DFT results

MS2 run on HfTiSi₂O₈ (I-4m2), using the HfZrSi₂O₈ cell parameters finished: calculated smallest direct gap = 2.817 eV
B3LYP run on CaCl2-type CaBr2 (Pnnm), -1.2% biaxial strain in the (100) plane finished: calculated smallest direct gap = 6.245 eV
PBEsol run on CdZn₄SSe₄ (Imm2) finished: calculated smallest direct gap = 1.061 eV
r2SCAN run on In₃PAs₂ (Imm2) finished: calculated smallest direct gap = 0.411 eV; vs measured: In3PAs2 (alloy, F-43m): band gap 0.7 eV (0 K, transmission edge and photoluminescence)
PBEsol run on HfGeSiN₄ (Cm) finished: calculated smallest direct gap = 1.530 eV
HSE06@PBE run on Al₂CS (R3m), (0001) plane strained biaxially by -3% finished: calculated smallest direct gap = 2.650 eV
PBEsol run on Ba₂ScNbO₆ (P4/mmm), +1% [110] uniaxial strain finished: calculated smallest direct gap = 0.665 eV
PBE run on BaPbO3 (Imma), started as C2/m finished: calculated smallest direct gap = 0.261 eV